Calculated properties

Calculations on orthorhombic GaAl4Sb5 (Imm2) with r²SCAN yield a density of 4.45 g/cm³, an energy above competing phases of 1 meV/atom and a cohesive energy of 3.25 eV/atom. With r²SCAN, we obtain for Co2RuGa (Fm-3m) a net magnetic moment of 1.21 μB per atom. Calculations on β-Al2TiO5 (Cmcm) with r²SCAN+U yield a net magnetic moment of 0.00 μB per atom. Calculations on triclinic Ba4Pt3O9 (P1) with HSE06 yield a theoretical band gap of 3.38 eV. With r²SCAN+U, we obtain for triclinic TaWO5 (P-1) a shear modulus of 75 GPa and a Young's modulus of 189 GPa. Calculations on monoclinic Sc4Pd2In5 (P2/m) with r²SCAN yield a density of 6.84 g/cm³, an energy above competing phases of 34 meV/atom, a cohesive energy of 3.96 eV/atom and a states at Fermi level of 0.58 per eV per atom. Calculations on Tm10Pb4C3 (I4/mmm) with r²SCAN yield a density of 10.67 g/cm³, an energy above competing phases of 0 meV/atom and a states at Fermi level of 0.36 per eV per atom. Calculations on monoclinic RbAlP (C2/m) with HSE06 yield a theoretical band gap of 1.19 eV. With HSE06, we obtain for orthorhombic InCl2 (Pnna) a volume of 34.1 Å³ per atom. Calculations on triclinic Sc11Nb3O24 (P1) with HSE06 yield a theoretical least direct gap of 4.84 eV and a theoretical band gap with spin-orbit coupling of 4.79 eV. Calculations on La2PdSe3 (Pnma) with r²SCAN+rVV10 yield a volume of 24.8 Å³ per atom. Calculations on AgMg2AlTe4 (Pmn21) with r²SCAN yield a formation energy of -0.74 eV per atom. With r²SCAN, we obtain for orthorhombic Gd3GaO6 (Cmc2_1) a lowest optical vibration at Γ of 71 cm⁻¹. Calculations on Sc2CI2 (R-3m) (carriers: electrons, level: amset-hse06, length: 12, thickness: 3, oxide: 0.7, gates: 2, supply: 0.6, off: -8, mobility: 40) with HSE06 yield a rate at which polar phonons scatter the channel's electrons of 44.5 per ps. With r²SCAN+rVV10, we obtain for MgCdZn2S4 (I-4) a shear modulus of 25 GPa and a Young's modulus of 67 GPa. Calculations on foordite SnNb2O6 with HSE06 yield a theoretical band gap of 2.65 eV. Experiment gives it an optical gap of 2.33 eV (roughly, with about 2.45 eV in most powders from a flux, at an unstated temperature, by diffuse reflectance). Calculations on rhombohedral LaBi3Te6 (R3m) with r²SCAN yield an electronic permittivity of 18.00. Calculations on monoclinic Sc2GeTe4 (C2/m) with AMSET without the carriers' screening of phonons (r²SCAN's bands fitted to HSE06's, with spin-orbit coupling) yield a mobility of electrons at 600 K by AMSET of 31 cm²/(V s), a peak power factor with electrons at 600 K by AMSET of 21.9 μW/(cm K²), a Seebeck coefficient with 10¹⁹ electrons per cm³ at 600 K by AMSET of -393 μV/K, a peak figure of merit with electrons at 600 K for an assumed lattice of 0.79, a mobility of electrons at 600 K by AMSET along the second-best axis of 29 cm²/(V s) and a rate at which polar phonons scatter electrons in the pure crystal at 600 K of 138.1 per ps. With r²SCAN's bands fitted to HSE06's (with spin-orbit coupling), we obtain for CdSe (P3221) (temperature: 600, bands: hse06, doping: 21) a band gap of the bands used, in HSE06 with spin-orbit coupling, negative for an overlap of 0.93 eV. With phonons at Γ and the response to a field (r²SCAN), we obtain for monoclinic AgZnInTe3 (Cm) a static permittivity, as AMSET was given it of 11.9 and a polar phonon's effective energy of 21 meV. With r²SCAN, we obtain for hexagonal BaPd3Sn2(21-31) surface (P6mm) a surface energy of 0.79 J/m². Calculations on chalcopyrite LiAlTe2 with AMSET without the carriers' screening of phonons (r²SCAN's bands fitted to HSE06's, with spin-orbit coupling) yield a mobility of electrons at 600 K by AMSET of 36 cm²/(V s), a peak power factor with electrons at 600 K by AMSET of 15.5 μW/(cm K²), a Seebeck coefficient with 10¹⁹ electrons per cm³ at 600 K by AMSET of -361 μV/K, a peak figure of merit with electrons at 600 K for an assumed lattice of 0.55, a mobility of electrons at 600 K by AMSET along the second-best axis of 36 cm²/(V s) and a rate at which polar phonons scatter electrons in the pure crystal at 600 K of 96.9 per ps. With r²SCAN, we obtain for cubic Ta5Re3(310) surface (Im-3m) a surface energy of 3.66 J/m². With r²SCAN+rVV10, we obtain for monoclinic Rb2Sn2S3 (P2_1/c) a shear modulus of 9 GPa and a Young's modulus of 23 GPa.